First-principles data

In the lab, unstrained MgCo6Ge6 (P6/mmm) shows a = 5.071, c = 7.745 Å (diffraction). Calculations on hexagonal MgCo6Ge6 (P6/mmm) (+1% (10-10) biaxial strain) with DFT (PBE) yield a lattice constant c of 7.791 Å, a mass density of 7.771 g cm⁻³, a mean nearest-neighbour distance of 2.464 Å, a distance from cobalt to the closest atom in its first coordination shell of 2.429 Å, a largest Co–ligand distance in the first coordination shell of 2.647 Å and an out-of-plane strain ε_⊥ for the (10-10) orientation of -0.613 %.

Experimentally, unstrained NiTe2 (CdI2 type, P-3m1) has a density of 7.74 g/cm³ (powder, X-ray density). Experimentally, unstrained NiTe2 (melonite, P-3m1) has a = 3.842, c = 5.266 Å. Calculations on 1T-NiTe2 (P-3m1) (+0.75% (10-10) biaxial strain) with PBE+D3(BJ) yield a lattice constant c of 5.159 Å, a mass density of 7.910 g cm⁻³, a mean nearest-neighbour distance of 2.576 Å, a distance from tellurium to the closest atom in its first coordination shell of 2.576 Å, a largest Te–ligand distance in the first coordination shell of 2.581 Å and an out-of-plane strain ε_⊥ for the (10-10) orientation of -0.548 %.

Calculations on β-quartz GeO2 (P6222) (at 4 GPa) with DFT (PBEsol) (remark: doubtful) yield a lattice constant c of 5.898 Å, a mean nearest-neighbour distance of 1.724 Å, a distance from oxygen to the closest atom in its first coordination shell of 1.724 Å and a largest O–ligand distance in the first coordination shell of 1.724 Å.

Calculations on tetragonal Sr2TiSnO6 (I4/m) (-1.5% (100) biaxial strain) with DFT (PBEsol) yield a lattice constant c of 7.909 Å, a mass density of 5.916 g cm⁻³, a mean nearest-neighbour distance of 2.074 Å, a distance from tin to the closest atom in its first coordination shell of 2.027 Å, a largest Sn–ligand distance in the first coordination shell of 2.050 Å and an out-of-plane strain ε_⊥ for the (100) orientation of 1.141 %.

With PBE+D3(BJ), we obtain for tetragonal Sb2OSe2 (P4/nmm) (uniaxially strained by -2% along [100]) a lattice constant c of 14.10 Å, a mass density of 6.374 g cm⁻³, a mean nearest-neighbour distance of 2.504 Å, a distance from oxygen to the closest atom in its first coordination shell of 2.291 Å, a largest O–ligand distance in the first coordination shell of 2.332 Å and a mean transverse normal strain of 0.758 %.

With DFT (PBEsol), we obtain for rhombohedral Ni3SeO6 (R3) (+0.5% (10-10) biaxial strain) (remark: not the ground state) a lattice constant c of 13.49 Å, a mass density of 6.051 g cm⁻³, a mean nearest-neighbour distance of 1.911 Å, a distance from selenium to the closest atom in its first coordination shell of 1.843 Å, a largest Se–ligand distance in the first coordination shell of 1.938 Å and an out-of-plane strain ε_⊥ for the (10-10) orientation of -0.435 %.

Calculations on RbAu3BrICl2 (P4/mmm) with DFT (PBEsol) (remark: doubtful) yield a lattice constant c of 6.850 Å.

With DFT (PBE), we obtain for hexagonal VReIr6 (P-6m2) (+0.75% (10-10) biaxial strain) a lattice constant c of 4.410 Å, a mass density of 19.98 g cm⁻³, a mean nearest-neighbour distance of 2.712 Å, a distance from vanadium to the closest atom in its first coordination shell of 2.711 Å, a largest V–ligand distance in the first coordination shell of 2.767 Å and an out-of-plane strain ε_⊥ for the (10-10) orientation of -0.476 %.

With DFT (PBEsol), we obtain for tetragonal MnFe3 (P4/mmm) (+1% (100) biaxial strain) a lattice constant c of 5.679 Å, a mass density of 8.513 g cm⁻³, a mean nearest-neighbour distance of 2.413 Å, a distance from manganese to the closest atom in its first coordination shell of 2.410 Å, a largest Mn–ligand distance in the first coordination shell of 2.410 Å and an out-of-plane strain ε_⊥ for the (100) orientation of -1.131 %.

Calculations on rhombohedral ordered In0.25Ga0.5Al0.25Sb (R3m) (uniaxially strained by -2% along [11-20]) with DFT (PBEsol) yield a lattice constant c of 43.35 Å, a mass density of 5.325 g cm⁻³, a mean nearest-neighbour distance of 2.667 Å, a distance from gallium to the closest atom in its first coordination shell of 2.648 Å, a largest Ga–ligand distance in the first coordination shell of 2.680 Å and a mean transverse normal strain of 0.509 %.

In experiments on unstrained NbN (WC type, P-6m2), a = 2.95, c = 2.772 Å (N-deficient, NbN0.80-NbN0.90). In experiments on unstrained NbN (δ, cubic, B1 (rock-salt), Fm-3m), the density is 8.47 g/cm³ (calculated from X-ray lattice constants). Calculations on WC-type NbN (+2.4% (10-10) biaxial strain) with DFT (PBEsol) yield a lattice constant c of 2.924 Å, a mass density of 8.066 g cm⁻³, a mean nearest-neighbour distance of 2.225 Å, a distance from niobium to the closest atom in its first coordination shell of 2.225 Å, a largest Nb–ligand distance in the first coordination shell of 2.254 Å and an out-of-plane strain ε_⊥ for the (10-10) orientation of -1.376 %.

With DFT (PBEsol), we obtain for tetragonal MnFe2Al (I4/mmm) (+1% (100) biaxial strain) a lattice constant c of 5.645 Å, a mass density of 7.230 g cm⁻³, a mean nearest-neighbour distance of 2.422 Å, a distance from manganese to the closest atom in its first coordination shell of 2.422 Å, a largest Mn–ligand distance in the first coordination shell of 2.449 Å and an out-of-plane strain ε_⊥ for the (100) orientation of -0.507 %.

With DFT (LDA), we obtain for HfZr2S6 (P-3m1) (-2.4% biaxial strain in the (10-10) plane) a lattice constant c of 8.366 Å, a mass density of 5.905 g cm⁻³, a mean nearest-neighbour distance of 2.494 Å, a distance from hafnium to the closest atom in its first coordination shell of 2.478 Å, a largest Hf–ligand distance in the first coordination shell of 2.751 Å and an out-of-plane strain ε_⊥ for the (10-10) orientation of 1.689 %.

Calculations on tetragonal TiMoCoAl5 (P4/mmm) (uniaxially strained by +0.5% along [100]) with DFT (PBE) yield a lattice constant c of 8.380 Å, a mass density of 4.766 g cm⁻³, a mean nearest-neighbour distance of 2.649 Å, a distance from molybdenum to the closest atom in its first coordination shell of 2.649 Å, a largest Mo–ligand distance in the first coordination shell of 2.867 Å and a mean transverse normal strain of -0.202 %.

Calculations on ZrTiSe4 (I-4m2) (+3% uniaxial strain along [100]) with DFT (PBEsol) yield a lattice constant c of 10.41 Å, a mass density of 5.267 g cm⁻³, a mean nearest-neighbour distance of 2.552 Å, a distance from titanium to the closest atom in its first coordination shell of 2.506 Å, a largest Ti–ligand distance in the first coordination shell of 2.668 Å and a mean transverse normal strain of -0.517 %.

With DFT (LDA), we obtain for CuAu-ordered Ga0.5Al0.5As (uniaxially strained by +1.5% along [100]) a lattice constant c of 5.571 Å, a mass density of 4.586 g cm⁻³, a mean nearest-neighbour distance of 2.433 Å, a distance from arsenic to the closest atom in its first coordination shell of 2.433 Å, a largest As–ligand distance in the first coordination shell of 2.444 Å and a mean transverse normal strain of -0.373 %.

Calculations on InCuO (Cmme) with DFT (PBE) (remark: doubtful) yield a lattice constant c of 4.431 Å.

When unstrained HgBr (I4/mmm) is measured, the density is 7.51 g/cm³. When unstrained HgBr (calomel type (D3_1), I4/mmm) is measured, a = 4.65, c = 11.12 Å. Calculations on tetragonal HgBr (I4/mmm) (uniaxially strained by -0.8% along [100]) with r2SCAN+D3(BJ) yield a lattice constant c of 11.29 Å, a mass density of 7.655 g cm⁻³, a mean nearest-neighbour distance of 2.589 Å, a distance from mercury to the closest atom in its first coordination shell of 2.589 Å, a largest Hg–ligand distance in the first coordination shell of 2.592 Å and a mean transverse normal strain of 0.383 %.

Calculations on hexagonal AlB3N4 (P-6m2) (at 1.5 GPa) with PBE+D3(BJ) (remark: doubtful) yield a lattice constant c of 12.85 Å and a ΔV/V of -4.478 %.

With PBE+D3(BJ), we obtain for orthorhombic AuBiH4 (Cmmm) (at 6 GPa) (remark: doubtful) a lattice constant c of 3.291 Å and a mean nearest-neighbour distance of 1.871 Å.

Calculations on trigonal NbMoS3Se (P3m1) (+2.4% (10-10) biaxial strain) with rev-vdW-DF2 yield a lattice constant c of 12.62 Å, a mass density of 5.063 g cm⁻³, a mean nearest-neighbour distance of 2.460 Å, a distance from selenium to the closest atom in its first coordination shell of 2.537 Å, a largest Se–ligand distance in the first coordination shell of 2.559 Å and an out-of-plane strain ε_⊥ for the (10-10) orientation of -0.842 %.

Calculations on tetragonal FeIr2Ni4Ge (P4/mmm) (-1% (100) biaxial strain) with DFT (PBE) yield a lattice constant c of 3.724 Å, a mass density of 12.66 g cm⁻³, a mean nearest-neighbour distance of 2.516 Å, a distance from iron to the closest atom in its first coordination shell of 2.543 Å, a largest Fe–ligand distance in the first coordination shell of 2.589 Å and an out-of-plane strain ε_⊥ for the (100) orientation of 0.786 %.

With DFT (PBEsol), we obtain for hexagonal Fe2CoNi (P-6m2) (remark: doubtful) a lattice constant c of 8.109 Å.

As measured, unstrained VO2 (monoclinic, P21/c) has a density of 4.65 g/cm³ (X-ray density). With DFT (r2SCAN), we obtain for tetragonal VO2 (I4/mmm) (-0.5% (100) biaxial strain) a lattice constant c of 5.764 Å, a mass density of 1.962 g cm⁻³, a mean nearest-neighbour distance of 1.767 Å, a distance from vanadium to the closest atom in its first coordination shell of 1.765 Å, a largest V–ligand distance in the first coordination shell of 1.772 Å and an out-of-plane strain ε_⊥ for the (100) orientation of 0.876 %.